Simulation summary

r²SCAN gives CoTiSi (#189) a maximum local magnetic moment of 0.93 μ_B, a J_s of 0.00 T, a magnitude of the spin polarisation of the Fermi-level density of states of 0.00 % and a min(E_non-FM) − E_FM of -31 meV per magnetic atom. r²SCAN predicts that the (211) surface of Ta4Os (I4/m) has a specific surface energy of 3.07 J m⁻². r²SCAN gives In2Sc6O (#225) a density ρ of 4.73 g/cm³, a formation energy with respect to competing phases of 24 meV per atom, a crystal binding energy relative to isolated atoms of 4.58 eV per atom and an electronic DOS g(E_F) of 0.72 per eV per atom. r²SCAN gives ScTlF6 (#148) a clamped-ion permittivity ε_∞ computed with the r2SCAN functional of 2.54. derived from a search for surface states (r2SCAN) predicts that orthorhombic CaZrO3 (Pnma) (remark: may differ on a face or cut of like energy) has a fraction of the bulk semilocal band gap retained at the surface of 78 %. r²SCAN predicts that Bi2LaO4I (#123) has a mean atomic volume of 19.7 Å3/atom. Experimentally, Bi2LaO4I (P4/mmm) has a volume of 19.32 Å³/atom (diffraction). r²SCAN gives Ta8HgMg15N24 (010) (#1) a specific surface energy of 1.24 J m⁻². BEEF-vdW, on RPBE's structures gives AgGe2Te3 (103) (#71) an energy of adsorption E_ad of oxygen at the BEEF-vdW level of 1.08 eV. r²SCAN predicts that Nb8LiO10 (#141) has a net spin moment of 0.00 μB per atom. r²SCAN predicts that AlTcGe (#107) has a mean atomic volume of 14.1 Å3/atom. r²SCAN gives antiperovskite InSc3N (110) a specific surface energy of 1.86 J m⁻². r2SCAN+U gives PdTi2O6 (P42/mnm) a shear modulus μ of 99 GPa and a tensile modulus of 261 GPa.